As measured, TiLaO3 (Pnma) has a volume of 12.52 Å³/atom (diffraction). We ran DFT (PBE) on perovskite TiLaO3 (space group Pnma, No. 62) and found that its cell volume per atom is 12.5 Å³ per atom.
We ran r2SCAN meta-GGA on SnSr2Se4 (space group I41/a, No. 88) and found that its cell volume per atom is 36.1 Å³ per atom.
We ran r²SCAN+rVV10 on TaSrS3 (space group Pma2, No. 28) and found that its cell volume per atom is 22.5 Å³ per atom.
Experimentally, Ca2SiO4 (Pnma) has a volume of 13.81 Å³/atom (diffraction). When γ-Ca2SiO4 (space group Pnma, No. 62) is calculated with HSE06 hybrid DFT, the cell volume per atom is 13.8 Å³ per atom.
We ran r²SCAN+U on Cr12BeGeO21 (space group R3, No. 146) and found that its cell volume per atom is 9.6 Å³ per atom.
We ran r2SCAN meta-GGA on Ti2NbMo2Sb4 (space group Cm) (no spin) and found that its cell volume per atom is 20.6 Å³ per atom.
We ran r2SCAN meta-GGA on LuPbLiO4 (space group Cc, No. 9) and found that its cell volume per atom is 12.1 Å³ per atom.
In the lab, AuBiBr6 (P-1) shows a volume of 31.30 Å³/atom (diffraction). When AuBiBr6 (space group C2/c, No. 15) is calculated with r²SCAN+rVV10, the cell volume per atom is 31.0 Å³ per atom.
When Mn6Si5 (space group Ibam, No. 72) is calculated with r2SCAN meta-GGA, the cell volume per atom is 12.3 Å³ per atom.
We ran r2SCAN meta-GGA on Sc4GdN5 (space group C2/m, No. 12) and found that its cell volume per atom is 12.2 Å³ per atom.
We ran r²SCAN+U on double perovskite MnCoLu2O6 and found that its cell volume per atom is 10.7 Å³ per atom.
When ThNaCsF6 (space group P-3, No. 147) is calculated with r2SCAN meta-GGA, the cell volume per atom is 16.9 Å³ per atom.